Calculated properties

PW91 gives Cd1 Co1 Mg1 O3 (space group P3m1) a calculated energy band gap of 0.00 eV. MACE-MPA-0 (machine-learned potential) gives double perovskite barium iron molybdate (space group Fm-3m) (4.5 GPa) a volume per atom of 13.4 Å^3/atom. Measurements on Ba2FeMoO6 (Fm-3m) at ambient pressure find a volume of 13.13 Å³/atom (diffraction). PBEsol0 predicts that cubic PbTiO3 (space group Pm-3m) has a calculated minimum direct energy gap of 3.362 eV. DFT (PBEsol) predicts that Mn9InGa2 (space group P-62m) (-1% biaxial strain in the (0001) plane) (remark: doubtful) has a strain component in the direction normal to (0001) of 0.695 %. r2SCAN+rVV10 predicts that C3 Ge2 Pb1 Si4 (space group R3m) (2 GPa) has a volume per atom of 14.8 Å^3/atom. SCAN gives Mo3 Nb1 (space group Cmmm) (uniaxially strained by +1% along [010]) a DOS near EF (about ±0.2 eV) of 0.472 states/eV per atom and an average electron speed at the Fermi level of 7.483 10⁵ m/s. DFT (PBE) gives In1 Pt2 Sb1 (space group P21/m) a volume per atom of 19.9 Å^3/atom. MACE-MPA-0+D3(BJ) (machine-learned potential) gives Hf1 O6 Sc2 Sr1 (space group Imm2) (under biaxial strain of -1.5% in the (001) plane) a volume per atom of 12.5 Å^3/atom. SevenNet-0 (machine-learned potential) gives As1 Ga2 P2 Sb1 Tl2 (space group Pmm2) (remark: doubtful: it relaxed to a cell whose proportions differ from the given one's by over 8%) a formation enthalpy of -0.05 eV/atom. DFT (PBE) predicts that N4 Nb3 Ta1 (space group R-3m) (4 GPa) has a calculated energy band gap of 0.00 eV. PET-OMat-S (machine-learned potential) gives Co2 Ge6 Ni1 (space group P-3m1) a formation enthalpy of -0.16 eV/atom. DFT (PBE) gives Ge1 La1 O8 Si1 Ta1 (space group I-4m2) (under biaxial strain of -0.75% in the (100) plane) an energy relative to the unstrained structure of 1.871 meV/atom and a mean biaxial stress (tension positive) of -3.213 GPa. MACE-MPA-0 (machine-learned potential) gives O9 Pb3 Ti2 Zr1 (space group P4mm) (under biaxial strain of +0.75% in the (001) plane) an energy relative to the unstrained structure of 0.642 meV/atom and a mean biaxial stress (tension positive) of 0.892 GPa. DFT (PBEsol) gives a sheet of PbSeO3 (+3% biaxial strain in its plane) a harmonic average of the effective mass of holes over crystal directions of 2.601 m_e, an energy relative to the unstrained structure of 5.446 meV/atom and an average in-plane stress (tensile positive) of 0.713 N/m. DFT (PBE) predicts that Co4 Fe3 (space group R-3m) has a calculated energy band gap of 0.00 eV. PET-MAD-S 1.6 (machine-learned potential) predicts that a sheet of SnGeSb4Te8 (+2% uniaxial strain along a shortest lattice vector) has an energy relative to the unstrained structure of 1.769 meV/atom and a uniaxial membrane stress (negative in compression) of 1.228 N/m. DFT (PBEsol) predicts that Ga1 In1 Te4 Zn1 (space group C2) (under biaxial strain of -3% in the (001) plane) has a me* of 0.29 m_e. PET-OMAD-S (machine-learned potential) gives Pb1 Sn1 (space group R-3m) (initialized in the CuPt-type phase) a structural energy difference relative to the P4/mmm form of -93.89 meV/atom. DFT (PBEsol) predicts that PZT 50/50 (space group R3m) has a lowest zone-center optical phonon frequency (negative if imaginary) of -67.20 cm^-1, an average ε∞ of 6.918, a n_avg (long-wavelength limit, mean over directions) of 2.630 and a birefringence n∥ − n⊥ relative to the optic axis of -0.095. As measured, PbZr0.5Ti0.5O3 (alloy, P4mm) has a refractive index of 2.54 (film, ellipsometry at 633 nm). As measured, PbZr0.5Ti0.5O3 (perovskite, P4mm) has an electronic permittivity of 5.64 (film, spectroscopic ellipsometry). DFT (PBE) gives HfWSe5 (space group I4mm) (at 1 GPa) a unit-cell edge length a of 6.836 Å, a unit-cell edge length c of 11.89 Å, a D_calc of 4.528 g/cm^3, a mean distance to the closest neighbouring atom of 2.406 Å, a shortest bond length from W to its first coordination sphere of 2.333 Å and a first-shell W bond distance (max.) of 2.427 Å. DFT (PBE) gives cubic strontium fluoride (space group Fm-3m) (6 GPa) a unit-cell edge length a of 5.707 Å, a D_calc of 4.489 g/cm^3, a mean distance to the closest neighbouring atom of 2.471 Å, a shortest bond length from F to its first coordination sphere of 2.471 Å, a first-shell F bond distance (max.) of 2.471 Å and a dilatation ΔV/V of -7.476 %. In the lab, SrF2 (Fm-3m) at ambient pressure shows a density of 4.24 g/cm³ (293 K). In the lab, SrF2 (cubic, Fm-3m) at ambient pressure shows a = 5.8 Å (300 K). PET-MAD-S 1.6 (machine-learned potential) predicts that In1 Sb3 Se2 Te4 (space group Cm) has a B0 of 24 GPa. PET-MAD-S 1.6 (machine-learned potential) predicts that Al2 C4 Ta3 Ti3 (space group P-3m1) has a formation enthalpy of -0.83 eV/atom. r2SCAN meta-GGA predicts that TiSi2C2Sn (space group Imm2) has a DOS near EF (about ±0.2 eV) of 0.365 states/eV per atom, a degree of spin polarisation around EF of -43.62 % and a largest atomic spin magnetic moment of 0.949 μB.